(C4H10N2)(C6H6O2) (P-1): calculated and measured properties

Volume. In the lab it is 8.25 Å³/atom (150 K, diffraction). Calculations give 8.062 Å³/atom with rVV10, 7.939 Å³/atom with r2SCAN+D3(BJ) and 7.85 Å³/atom with r2SCAN+rVV10.